[PW91] full-Heusler LiIrGa2: volume = 14.2 Å3/atom; vs experiment: volume = 13.53 Å³/atom (diffraction)
[PET-OMat-S (machine-learned potential)] monoclinic Cd1 Cu3 O4 in Pm, (001) biaxial strain, ε = +1.2%: volume = 12.6 Å3/atom
[vdW-DF2] rhombohedral Cd2 S1 Se1 in R3m: volume = 29.4 Å3/atom
[GGA-PBE] orthorhombic Cd2 Co2 N1 in Cmmm (remark: not the ground state): volume = 14.0 Å3/atom
[MACE-MPA-0 (machine-learned potential)] tetragonal Fe2 La1 P2 in I4/mmm, at 2.5 GPa: volume = 15.3 Å3/atom
[GGA-PBE] trigonal Al1 Ga2 P3 in P3m1: volume = 20.8 Å3/atom
[revPBE+D3(BJ)] cubic perovskite KPbBr3 in Pm-3m: volume = 41.2 Å3/atom
[revPBE] tetragonal Al1 Bi2 In1 in P-4m2, (001) biaxial strain, ε = +1.6%: volume = 37.9 Å3/atom
[DFT-LDA] trirutile-type nickel tantalate, ferromagnetic: volume = 10.9 Å3/atom; vs experiment: NiTa2O6 (P42/mnm): volume = 11.33 Å³/atom (diffraction)
[GGA-PBEsol] rhombohedral Al2 N5 Sc3 in R-3m, (0001) biaxial strain, ε = -3%: volume = 9.5 Å3/atom
[r²SCAN] SrAl2ZrO6 in I-42m: volume = 10.1 Å3/atom
[PET-OMat-S (machine-learned potential)] HgZnSe2 in P3m1: volume = 27.1 Å3/atom
[WC] trigonal Hg3 Se1 Te5 Zn3 in P3m1, (0001) biaxial strain, ε = +0.5%: volume = 30.1 Å3/atom
[GGA-PBEsol] tetragonal Ca1 Ni2 P2 in I4/mmm, +1.2% [001] uniaxial strain: volume = 13.9 Å3/atom
[PET-OMAD-S+D3(BJ) (machine-learned potential)] rhombohedral Al1 Bi3 O6 in R3, (0001) biaxial strain, ε = +1.5%: volume = 13.6 Å3/atom
[EAM (force field)] trigonal Pd1 Pt2 in P-3m1: volume = 14.9 Å3/atom
[GGA-PBE] orthorhombic Pd1 Ru1 Si2 in Pmn21: volume = 14.2 Å3/atom
[GGA-PBEsol] hexagonal B1 Ni6 Si2 in P-62m: volume = 10.0 Å3/atom; vs experiment: volume = 10.38 Å³/atom (diffraction)
[GGA-PBEsol] orthorhombic Mn3 Ni3 Sn2 in Amm2, (001) biaxial strain, ε = +1.2%: volume = 13.2 Å3/atom
[PBE+U] triclinic F1 O6 Pb2 V2 in P1: volume = 13.9 Å3/atom
[DFT-LDA] tetragonal H6 Mg1 Pb2 in I4/mmm: volume = 11.4 Å3/atom
[GGA-PBE] trigonal Mg3 O14 Pb3 Sb2 W1 in P321: volume = 15.9 Å3/atom
[GGA-PBE] orthorhombic Hf1 O4 Sn1 in Cmmm: volume = 12.7 Å3/atom
[GGA-PBE] orthorhombic Hf1 O8 Zr3 in Pmm2: volume = 21.4 Å3/atom
[PET-OMat-S (machine-learned potential)] orthorhombic Au1 In1 O1 in Cmme, at 1.5 GPa: volume = 21.0 Å3/atom
[PBE+D3(BJ)] trigonal Al4 S1 Se3 in P3m1, (0001) biaxial strain, ε = -1.5%: volume = 23.2 Å3/atom
[GGA-PBEsol] rhombohedral Li2 Nb1 O6 Ta1 in R-3, -2.4% [0001] uniaxial strain: volume = 10.5 Å3/atom
[GGA-PBE] LaLuO2S in P3m1, -0.75% biaxial strain in the (0001) plane: volume = 21.8 Å3/atom
[WC] TiTaMoSi6 in P2: volume = 13.9 Å3/atom
[PET-MAD-S 1.6 (machine-learned potential)] zircon-type ScPO4 in I41/amd, -0.75% uniaxial strain along [110]: volume = 10.5 Å3/atom; vs experiment: unstrained ScPO4 (I41/amd): volume = 10.50 Å³/atom (diffraction)
[r²SCAN] orthorhombic copper(II) metasilicate (CuSiO3) in Imm2: volume = 8.6 Å3/atom; vs experiment: CuSiO3 (R-3): volume = 15.50 Å³/atom (diffraction)
[GGA-PBEsol] KInSe2 in I-42d: volume = 31.7 Å3/atom; vs experiment: KInSe2 (C2/c): volume = 31.17 Å³/atom (diffraction)